compound  space group  system  method  remark  result  experiment
rock-salt BaTe  Fm-3m  -  mBJ  -  computed bandgap energy 2.35 eV  -
tetragonal AsGeRu2Y  I4mm  -  HSE06  -  V/N 17.3 A^3/atom  -
orthorhombic ordered Si0.5Ge0.25Sn0.25  Fmm2  at 3 gigapascals  LDA  -  V/N 23.8 A^3/atom  -
orthorhombic Ag3Ba2P  Pmm2  -  LDA  -  computed bandgap energy 0.00 eV  -
hexagonal Fe3InSn2  P6/mmm  -  HSE06  not the ground state  computed bandgap energy 0.00 eV  -
monoclinic AlCuSSe  Cc  -  r2SCAN  -  V/N 19.9 A^3/atom  -
NbNiAs  P-62m  on the lattice of MoNiAs  PBEsol  -  electrical resistivity at 300 K 47.5 μΩ cm  -
tetragonal BeSe2Zn  P-4m2  -  LDA  -  V/N 19.0 A^3/atom  -
PdTe2  P-3m1  -  MS1  -  V/N 23.9 A^3/atom  volume = 23.90 Å³/atom (113 K, diffraction)
baddeleyite-type NNbO  P2_1/c  +1.5% equibiaxial strain in (010), other strain components zero  PBEsol  -  computed bandgap energy 1.67 eV  NNbO (P21/c): band gap = 2.1 eV (film)
tetragonal Ag2CdSe4Si  I-42m  uniaxially strained by -1% along [001]  HSE06  -  V/N 25.9 A^3/atom  -
triclinic As2Cd2Ge2P2PbSn  P1  -  AM05  doubtful: it includes the strain energy of another functional's geometry  formation energy per atom 0.03 eV per atom  -
In4P3Te  Pm-3m  -  SCAN  -  computed bandgap energy 0.00 eV  -
trigonal CaIrO6Pt  P312  -  optB88-vdW  -  mean density of states in a window of roughly ±0.2 eV centred on E_F 0.265 states/eV per atom; electron spin polarization in an energy window around E_F -7.48 %; maximum local spin moment 1.252 μ_B  -
tetragonal ordered GaP0.2As0.8  I-4  -  optB88-vdW  -  effective mass of electrons 0.03 m_0  -
cubic AgAsSr2  Fm-3m  -  HSE06  -  computed minimum vertical band gap 0.460 eV  -
triclinic CH2N4  P1  at 4 gigapascals  HISS  -  computed minimum vertical band gap 7.118 eV  -
InAl3N2P2  P3m1  -  PBEsol  -  elastic stiffness coefficient c44 40.84 GPa; Poisson's ratio (Hill) 0.311; Vickers hardness (empirical model) 7.238 GPa; longitudinal wave velocity of the polycrystalline aggregate 6.958 km s⁻¹; transverse wave speed c_T in a polycrystalline solid 3.646 km s⁻¹; elastic-constant Debye temperature T_D 477.4 K  -
FeCo2Sb  I4/mmm  -1.5% biaxial strain in the (001) plane  PBEsol  without LO-TO splitting  highest Γ-point phonon frequency 246 1/cm  -
trigonal GeMoS6Zr  P3m1  -  rVV10  -  V/N 20.4 A^3/atom  -
KRb3Zn2Se4  Cm  -  r2SCAN+D3(BJ)  -  formation energy per atom -1.23 eV per atom  -
tetragonal CdCo2P2  I4/mmm  -  LDA  -  mean density of states in a window of roughly ±0.2 eV centred on E_F 0.583 states/eV per atom  -
orthorhombic C4Si3Ti  Amm2  -  GFN1-xTB (tight binding)  -  effective mass of electrons 2.41 m_0  -
MgZrN2  R-3m  at 15 GPa  HSE06  -  computed minimum vertical band gap 3.004 eV  -